Q: What does DFT-PBE give for barium copper sulfur fluoride (BaCuSF) (space group P4/nmm, #129)?
A: The ρ is 5.41 g/cc, the energy relative to competing phases is 3 meV/atom and the cohesion energy is 4.46 eV per atom.

In experiments on K2PdCl6 (Fm-3m), the formation enthalpy is -1187 kJ/mol (single crystal, 298 K).
Q: What does r2SCAN+rVV10 give for antifluorite potassium hexachloropalladate(IV)?
A: The ΔH$_{f}$ is -1.46 eV per atom.

Task: estimate the DFT (r2SCAN) result for TaNi2 (space group I4/mmm).
Answer: energy released upon reaction with solid Mg 0.00 eV per atom

Q: What does r2SCANh give for calcium zinc oxysulfide (CaZnOS) (space group R3m, #160)?
A: The volume per atom is 17.4 Å³ per atom.

Task: estimate the DFT (r2SCAN) result for Re$_{2}$Ni$_{2}$BeSi (space group Cmcm, #63).
Answer: ρ 13.10 g/cc, cohesion energy 5.86 eV per atom and DOS at E$_{F}$ 0.60 per eV per atom

Q: What does DFT (r2SCAN) give for Eu2O2Se (space group P-3m1)?
A: The volume per atom is 18.6 Å³ per atom.

Task: estimate the PET-MAD corrected by r2SCAN result for BaHfSiO5 (space group C2/c) (temperature: 1200).
Answer: mean linear thermal expansion coefficient from 300 to 1200 K by molecular dynamics with a DFT-corrected potential 11.6 ppm/K and magnitude of the average coefficient of linear thermal expansion between 300 and 1200 K 11.6 ppm/K

Task: estimate the hybrid DFT (HSE06) result for Li$_{2}$Lu$_{2}$CdTe$_{5}$ (space group P3m1, #156).
Answer: volume per atom 29.3 Å³ per atom

Q: What does DFT-PBE give for Ca5UC4 (space group C2)?
A: The ΔH$_{f}$ is 0.21 eV per atom.

Q: What does r2SCAN+rVV10 give for Tl$_{4}$HgTe$_{2}$Se (space group Iba2, #45)?
A: The ρ is 8.97 g/cc, the energy relative to competing phases is 27 meV/atom and the cohesion energy is 2.54 eV per atom.

When Zr2Ni (I4/mcm) is measured, the volume is 18.32 Å³/atom (diffraction).
Task: estimate the DFT-PBE result for Zr2Ni (space group Fddd).
Answer: volume per atom 18.5 Å³ per atom

Task: estimate the r2SCAN+D4 result for Zr$_{2}$Ir$_{2}$BiSb (space group P3m1, #156).
Answer: volume per atom 21.5 Å³ per atom

Q: What does DFT (r2SCAN) give for MnAl$_{2}$Te$_{4}$ (space group I$\bar{4}$2m, #121)?
A: The ΔH$_{f}$ is -0.57 eV per atom.

Q: What does r2SCAN, Reuss's bound at 300 K give for Th$_{2}$TiGeO$_{8}$ (space group I$\bar{4}$m2, #119)?
A: The bulk modulus (Reuss bound) at 300 K calculated with r²SCAN is 160 GPa.

Q: What does r2SCAN+rVV10 give for AgPbAsSe3 (space group Cm)?
A: The theoretical minimum direct band gap is 0.76 eV.

Q: What does DFT (r2SCAN) give for W2TeSeI2 (space group Imm2)?
A: The net magnetic moment μ is 0.00 μB per atom.